First-principles data

In experiments on C2H5NO2 (P31) at ambient pressure, the volume is 7.84 Å³/atom (295 K, diffraction). With MACE-MPA-0+D3(BJ) (machine-learned potential), we obtain for γ-glycine (C2H5NO2) in P3_1, no. 144 (external pressure of 2 GPa) an average volume per atom of 7.7 Å³ per atom.